formula, space group, system, method, remark, effective mass of electrons [m0], lab value
scandium orthoniobate, I-4m2, -, r2SCAN meta-GGA, doubtful, 0.51, -
W3S5Se, Cm, "sheet, 1 layer", DFT (PBE), -, 0.31, -
Sn2GeSeTe2, P3m1, -, GLLB-SC, -, 0.31, -
MgZnGeO4, Imma, -, DFT (PBEsol), -, 0.27, -
ordered GaSe0.5S0.5, P63mc, "2D sheet, 3L", DFT-LDA, -, 0.17, -
ordered MgGa0.5Al1.5O4, R-3m, -, DFT (PBEsol), -, 0.35, -
MgZnSi2O6, R3, -, DFT (PBE), -, 0.37, -
cubic cadmium(II) telluride, -, -, PBEsol+D3(BJ), -, 0.06, electron mass = 0.096 m_e